| compound | symmetry | system | theory | remark | result | experimental value |
|---|---|---|---|---|---|---|
| NiHfO3 | R-3 | neutral Hf vacancy, 40-atom cell | PBE | - | average outward relaxation of the first-neighbor shell around the defect 0.194 Å; largest displacement of a host atom 0.317 Å | - |
| Ga3Fe(100) | P4_2/mnm | 12.4 Å slab | PET-OMat-S+D3(BJ) (machine-learned potential) | - | surface energy 2.0 J m-2 | - |
| InBNSb | R3m | (11-20) surface, 7.2 Å film | PBEsol | - | N(E) within ~0.2 eV of E_F 0.220 states/eV per atom | - |
| chalcopyrite InCuS2 | - | substitutional Ni impurity at the Cu site, on 1 of 8 sublattice sites | PBE | - | lattice parameter along the a axis 5.568 Å; lattice constant c 11.19 Å; avg. dopant–NN distance (4 neighbors) 2.256 Å; relative variation of the volume per atom -0.386 % | - |
| SiC3 | R3m | P substituting for C (next to 3 C and 1 Si), under -0.75% of biaxial strain in the (0001) plane ({111} on the underlying cubic axes), 1 in 21 | PBE | - | theoretical largest gap near E_F 0.831 eV; theoretical gap between the highest occupied and lowest unoccupied levels 0.000 eV | - |
| ordered InSe0.5S0.5 | P3m1 | two-dimensional structure, number of layers: 1 | vdW-DF-C09 | doubtful | ionization potential 6.2 eV | - |
| MoVSTe3 | P3m1 | neutral Mo-on-V antisite, 24-atom cell | PBE+D3(BJ) | - | average outward relaxation of the first-neighbor shell around the defect 0.039 Å; largest displacement of a host atom 0.039 Å | - |
| ordered GaP0.2As0.8 | I-4 | substitutional Be impurity at the Ga site (next to 3 As and 1 P), on 1 of 15 sublattice sites | PBE | doubtful | substitutional energy 0.7 eV | - |
| HfO2(100) | P4_2/nmc | 3.6 Å slab | HSE06@PBE | - | ionization potential 7.3 eV | - |
| Sn3Se4S2 | P-1 | two-dimensional structure, number of layers: 2 | r²SCAN+D3(BJ) | doubtful | harmonic mean of the directional hole effective masses 0.419 m_e | - |
| Au2Mn | I4/mmm | - | LDA | - | magnetic moment 1.3 μB/atom | saturation moment per atom = 1.16 μB (tetragonal, in a saturating field, field-induced ferromagnetic state, extrapolated to infinite field and 0 K, magnetization) |
| AlBN2(11-20) | P3m1 | 8.6 Å slab | LDA | doubtful: it includes the strain energy of another functional's geometry | surface energy 1.2 J m-2 | - |
| Nb3TaN4Br4 | P3m1 | - | SCAN | doubtful: it includes the strain energy of another functional's geometry | energy of mixing ΔE_mix (reference states: NbNBr and TaNBr, both in space group P3m1) -8.937 meV atom⁻¹ | - |
| YLaO3(11-20) | P3m1 | 5.7 Å slab | PBEsol | - | conduction band minimum below the vacuum level 1.3 eV | - |
| Al2ScLaO6(100) | Imm2 | 8.0 Å slab | PBE | - | conduction band minimum below the vacuum level 3.2 eV | - |
| Ge | - | neutral single vacancy, 32 atoms per supercell, pure elements as reference | PBE | doubtful | formation energy E_f 2.6 eV | Ge (Fd-3m): vacancy formation energy = 192.9 kJ/mol |
| Cu2LaGe2(100) | I4/mmm | 6.3 Å slab | PBEsol | - | average nearest-neighbor distance 2.555 Å; distance between the top and bottom atomic planes of the slab 4.492 Å; minimum atomic pair distance r_min 2.391 Å | - |
| AlN(10-10) | - | 16.3 Å slab | r²SCAN | - | ionization potential 5.8 eV | AlN (P63mc): ionisation energy = 9.5 eV (air-exposed epitaxial film, unchanged after sputter and anneal, synchrotron ARUPS) |
| CdCaS2O8 | Amm2 | - | PBEsol | - | effective mass of electrons 0.52 m_e | - |
| Co3NiSi8 | P-1 | Ga substituting for Si (next to 2 Co and 2 Ni), 1 in 24 | MACE-MPA-0 (machine-learned potential) | - | substitutional energy 0.2 eV | - |
| ordered Cd0.5Zn0.5(11-20) | P-6m2 | 5.8 Å slab | PBE | - | surface energy 0.4 J m-2 | - |
| ordered Sc0.6In0.4N | C2/m | - | PET-OMAD-S (machine-learned potential) | - | enthalpy of formation -1.2 eV/atom | - |
| Ba2N | R-3m | - | PBEsol | - | volume 32 Å³/atom | volume = 35.03 Å³/atom (293 K, diffraction) |
| ordered Ge0.5Si0.5O2(001) | P2_1 | 7.1 Å slab | PBE+D3 | - | conduction band minimum below the vacuum level 5.3 eV | - |
| B2 AlIr(110) | Pm-3m | 19.0 Å slab | r²SCAN+rVV10 | - | N(E) within ~0.2 eV of E_F 0.210 states/eV per atom | - |
| GaRbF4(100) | I-4m2 | 7.4 Å slab | LDA | - | average nearest-neighbor distance 1.992 Å; distance between the top and bottom atomic planes of the slab 6.490 Å; minimum atomic pair distance r_min 1.830 Å | - |
| Si | - | - | HSE06 | - | theoretical largest gap near E_F 1.331 eV; theoretical gap between the highest occupied and lowest unoccupied levels 1.331 eV | band gap = 1.12 eV (298 K, undoped) |
| GaTh2 | I4/mcm | - | r²SCAN+D4 | - | theoretical E_gap 0.0 eV | - |
| PtBi2 | P31m | - | PBEsol | - | N(E) within ~0.4 eV of E_F 0.415 states/eV per atom | - |
| anatase-type ZrO2 | - | - | PBE | - | lattice parameter along the a axis 4.032 Å; lattice constant c 10.77 Å; density 4.674 g/cm^3; average nearest-neighbor distance 2.084 Å; minimum atomic pair distance r_min 2.084 Å | ZrO2 (phase not stated): density = 6.1 g/cm³ (ceramic, approximate value) |
| Al2YGdO6 | R32 | - | PW91 | - | magnetic moment 0.7 μB/atom | - |
| wulfenite (MoPbO4) | - | - | r²SCAN | - | theoretical E_gap 2.9 eV | - |